Q: What does optB88-vdW give for SrCaPd2In4Si2 (space group C2)?
A: The density of states within about 0.2 eV of the Fermi energy is 0.281 states/eV per atom.

Task: estimate the LDA (VWN) result for Nb3Ta2Mo4 (space group P-3m1, no. 164).
Answer: calculated bandgap 0.00 eV

Q: What does DFT (r2SCAN) give for WRu4NiAl2 (space group R-3m, no. 166) (biaxially strained by -2.4% in the (10-10) plane)?
A: The lattice parameter a is 4.289 Å, the c lattice constant is 20.13 Å, the mass density is 11.13 g/cc, the nearest-neighbor distance averaged over all atoms is 2.491 Å, the minimum first-shell distance around Ru is 2.469 Å and the maximum first-shell bond length around ruthenium is 3.029 Å.

Q: What does GLLB-SC give for SnY4S7 (space group P-3m1, no. 164)?
A: The CBM effective mass is 0.49 m0.

Q: What does DFT-PBEsol give for Bi2O2Te (space group I4/mmm, no. 139)?
A: The bulk elastic modulus is 80 GPa.

Q: What does DFT (r2SCAN) give for ZnCdVN3 (space group Cm, no. 8)?
A: The average V-site bond length (4 nearest neighbors) is 1.826 Å.

Q: What does DFT-PBEsol give for SrCu2SnSb2 (space group P-3m1, no. 164)?
A: The density of states within about 0.2 eV of the Fermi energy is 0.178 states/eV per atom, the G_Hill is 24.27 GPa, the Young's modulus E in the Hill approximation is 63.74 GPa, the elastic constant C11 is 109.0 GPa, the elastic constant C12 is 60.20 GPa and the elastic constant C13 is 40.45 GPa.

Q: What does WC give for Y6As2SbBi3 (space group C2/m, no. 12)?
A: The density of states within about 0.4 eV of the Fermi energy is 0.178 states/eV per atom.

Task: estimate the EAM (force field) result for CsCl-type TiAu (P = 7.5 GPa).
Answer: cell volume per atom 17.2 Å^3/atom
When TiAu (Pm-3m) at ambient pressure is measured, the volume is 17.23 Å³/atom (diffraction).

Q: What does DFT (r2SCAN) give for KIrSe2 (space group R-3m, no. 166) (constrained to the KIrS2 lattice)?
A: The bulk elastic modulus is 115 GPa.

Task: estimate the revM11 result for C2H6Cl5SeTa (space group Cmc21) (at 0.5 GPa).
Answer: calculated bandgap 8.57 eV

Q: What does SOGGA give for NiAu8In5 (space group Amm2, no. 38)?
A: The cell volume per atom is 17.9 Å^3/atom.

Q: What does TM give for NiPt (space group Pmma, no. 51) (P = 9 GPa)?
A: The density of states within about 0.4 eV of the Fermi energy is 1.280 states/eV per atom, the spin polarization near the Fermi level is -42.66 % and the highest spin moment of any atom is 0.745 μ_B.
When Ni0.5Pt0.5 (alloy, Fm-3m) at ambient pressure is measured, the ordered moment is 0.28 μB (for Ni, magnetic diffuse neutron scattering).

Q: What does vdW-DF-cx give for MgCdCo2O4 (space group Cmmm, no. 65)?
A: The net magnetization is 0.71 μ_B/atom.

Task: estimate the r2SCAN+D3(BJ) result for C8H7BrO2 (space group P-1) (remark: doubtful).
Answer: CBM effective mass 6.17 m0

Task: estimate the DFT (r2SCAN) result for AgPb2As3 (space group Cc, no. 9).
Answer: ΔHf 0.09 eV/atom